Calculated properties

Compound; Space group; Case; Method; Remark; Result; measured
2H-SnS2; P-3m1; sheet, 3 layers; PBE+D3(BJ); -; hole mass (harmonic mean over directions) 1.783 m_e; -
Sb2NbVO10; Pm; -; DFT (PBEsol); doubtful; mean electron effective mass 0.59 electron masses; -
Al2PAs; Cm; neutral As vacancy (site 3 of 3), 48-atom cell, from the pure elements; DFT (PBEsol); -; formation energy 3.8 eV; -
VFeBr₆; No. 146; sheet, 1 layer; WC; not the ground state; "density of states within about 0.2 eV of the Fermi level 1.492 states/eV per atom; spin polarisation near the Fermi level 14.92 %; largest spin moment on one atom 3.659 μB"; -
Ti₃Mo₃Al₂C₄; No. 156; Mn-for-Mo substitution (site 1 of 3), 11.1% Mn; DFT (PBE); -; "density of states within about 0.4 eV of the Fermi level 0.450 states/eV per atom; spin polarisation near the Fermi level 0.06 %; net spin moment of the cell 2.412 μB; largest spin moment on one atom 2.354 μB"; -
palladium disulfide (PdS₂); No. 61; -; DFT (PBEsol); -; volume 19 Å³ per atom; volume = 18.99 Å³/atom (diffraction)
NiPtGeSi; Pm; -; PET-OMat-S (machine-learned potential); -; "shear modulus (Hill average) 49.21 GPa; Young's modulus (Hill average) 132.3 GPa; highest zone-centre vibration of the computed cell 414.5 cm⁻¹; energy of mixing from Ni2GeSi and Pt2GeSi in the P21/m structure 16.52 meV/atom"; -
ordered Sc₀.₂₅In₀.₂₅Al₀.₅N; No. 156; (112̄0)-oriented surface, 6.6 Å film; DFT-LDA; -; calculated smallest direct gap 1.494 eV; -
BiTaS₂Se₂; No. 8; sheet, 1 layer; DFT-LDA; -; density of states within about 0.2 eV of the Fermi level 0.229 states/eV per atom; -
VAsBr; No. 156; -; PBE+D3(BJ); -; volume 19 Å³ per atom; -
scandium(III) oxide (Sc₂O₃); No. 167; (0001)-oriented surface, 4.7 Å film; DFT (PBE); -; electron affinity 1.0 eV; -
InGaAlAs₃; No. 44; (010)-oriented surface, 8.2 Å film; HSE06@PBE; -; calculated band gap 1.6 eV; -
Zr₂NbCN₂; No. 44; -; DFT (PBEsol); doubtful: it relaxed to a cell whose proportions differ from the given one's by over 8%; density of states within about 0.4 eV of the Fermi level 0.342 states/eV per atom; -
zincblende aluminium nitride; -; (110)-oriented surface, 6.2 Å film; PBE+D3(BJ); doubtful: it includes the strain energy of another functional's geometry; surface energy 2.7 J/m²; -
L11 NiCu; -; (101̄0)-oriented surface, 4.9 Å film; EAM (force field); -; surface energy 1.8 J/m²; -
nickel (Ni); No. 225; -; DFT (PBE); -; net magnetic moment 0.6 μB per atom; saturation moment per atom = 0.6 μB (fcc)